Calculated properties

monoclinic wolframite ScNbO₄, substitutional vanadium on the Nb site, with 25% vanadium
functional: DD-PBE0
calculated width of the largest electronic gap close to E_F: 4.396 eV
calculated energy separation between the highest filled and lowest empty states: 4.396 eV
lab value: undoped ScNbO4 (monoclinic wolframite-type, P2/c): band gap = 4.8 eV (powder, UV-vis diffuse reflectance)

Cd1 F1 Ra1 Sb1 (space group P4/nmm), substitutional Sn on the Sb site, 1 in every 8 substituted
functional: r²SCAN
calculated width of the largest electronic gap close to E_F: 0.247 eV
calculated energy separation between the highest filled and lowest empty states: 0.000 eV